DFT results

Calculations on PtPd6Ag (Fm-3m) with PBEsol yield a calculated energy gap of 0.00 eV.
With HSE06, we obtain for BaSrZn2Sn2 (P-3m1) a calculated energy gap of 0.00 eV.
With TPSS, we obtain for Cs2Mg2PSb (P4mm) a hole conductivity effective mass (directional harmonic mean) of 0.615 m₀.
Calculations on CIN (R3m) with HSE06+D3 yield a volume per atom of 28.2 A^3/atom.
With EAM (force field), we obtain for L12 Pt3Fe a max. Γ phonon freq. (computed cell) of 204.2 1/cm.
Measurements on unstrained Ni2SiO4 (Fd-3m) find a volume of 9.30 Å³/atom (293 K, diffraction). With PBEsol, we obtain for Ni2SiO4 (Fd-3m) (biaxially strained by +1.5% in the (111) plane) a volume per atom of 9.3 A^3/atom.
Calculations on Mg2Zr2Cd (I4/mmm) with HSE06 yield a formation energy per atom of -0.02 eV atom⁻¹.
With r2SCAN, we obtain for NaAg3ZrSe4 (P-43m) (+2% biaxial strain in the (111) plane, other dimensions held) (remark: without LO-TO splitting) a highest Γ-point phonon frequency of 265 1/cm.
With r2SCAN, we obtain for Ru2PtCuAl2 (C2) a volume per atom of 13.7 A^3/atom.
Calculations on ordered Sn0.25Si0.75 (P-3m1) (ε_[0001] = +3%, uniaxial) with r2SCAN yield a strain averaged over the two transverse directions of -0.402 %.
Calculations on Y2NS (R3m) with PBEsol yield a formation energy per atom of -1.95 eV atom⁻¹.
With HSE06, we obtain for ZrGe2O6 (Cm) a calculated energy gap of 5.61 eV.
Calculations on LaHf2Ni (P4/mmm) with BEEF-vdW (remark: doubtful) yield a Fermi-surface average of vF of 2.547 10⁵ m/s.
With r2SCAN+D3(BJ), we obtain for K2SnTeO6 (R3) (remark: doubtful: it includes the strain energy of another functional's geometry) a formation energy per atom of -1.72 eV atom⁻¹.
Calculations on ordered HgAs0.25P1.75 (P1) with HSE06 yield a volume per atom of 23.5 A^3/atom.
With r2SCAN, we obtain for ZrRuAl (Cmcm) an electronic DOS in a window of about ±0.2 eV centered on the Fermi energy of 0.536 states/eV per atom, a direction-averaged Drude plasma frequency of 4.782 eV and an orientationally averaged ρλ figure of merit of 12.06 10⁻¹⁶ Ω m².
With DD-PBE0, we obtain for CdZn5O6 (P3m1) a calculated minimum vertical band gap of 1.931 eV.
With PBEsol, we obtain for InGaAl2O6 (R-3) a bulk modulus K of 172 GPa.
With HSE12s, we obtain for NiPdZn2As2 (P-4m2) (remark: without LO-TO splitting) a highest Γ-point phonon frequency of 231 1/cm.
Calculations on KAg2YCl6 (R-3) with r2SCAN+SOC yield a volume per atom of 30.0 A^3/atom.
Calculations on SrYO4 (Cm) with PBEsol yield a theoretical density of 4.622 g/cc, an average nearest-neighbor distance ⟨dNN⟩ of 1.931 Å, a unit-cell edge length a of 6.748 Å, a lattice constant b of 3.839 Å, a lattice parameter c of 6.713 Å and a cell angle beta (conventional cell) of 96.35 °.
Calculations on SnTe2 (P-3m1) with rVV10 yield a volume per atom of 32.9 A^3/atom.
With r2SCAN, we obtain for Hf2TaRu (P4/mmm) a formation energy per atom of -0.35 eV atom⁻¹.
With r2SCAN, we obtain for Mg5HgO6 (P-6m2) a formation energy per atom of -2.41 eV atom⁻¹.
With r2SCAN+rVV10, we obtain for BaSrCaWO6 (Cm) (remark: doubtful: the cell and its end members may not have kept one structure) a Ba2CaWO6–Sr2CaWO6 mixing energy (C2/m endmembers as reference) of 9.016 meV per atom.
Calculations on SrCaPd2O6 (Amm2) with PBEsol yield a minimum optical phonon frequency ω_min at the Γ point (imaginary modes negative) of 116.7 1/cm.
Calculations on Y2Zn2NiPtGe4 (C222) with BEEF-vdW yield a formation energy per atom of -0.56 eV atom⁻¹.
Calculations on Ba2Ca4HfO8 (I4/mmm) with AM05 yield a calculated energy gap of 2.89 eV.
With MS-PBEl, we obtain for LaSc2Zn (P4/mmm) (remark: doubtful) a Fermi-surface average of vF of 2.768 10⁵ m/s.
Calculations on Zr3Nb3SiAs2 (P-62m) with PBEsol yield an electronic DOS in a window of about ±0.2 eV centered on the Fermi energy of 1.189 states/eV per atom.
In the lab, MgAl2O4 (Fd-3m) shows a static permittivity of 8.4 (spinel, single crystal, 100 Hz to 100 kHz). With PBEsol, we obtain for MgAl2O4 spinel (Fd-3m) a low-frequency dielectric constant of 8.2.
Calculations on Ga2Al3P2Sb3 (R3m) with PET-OMAD-S (machine-learned potential) (remark: without LO-TO splitting) yield a highest Γ-point phonon frequency of 365 1/cm.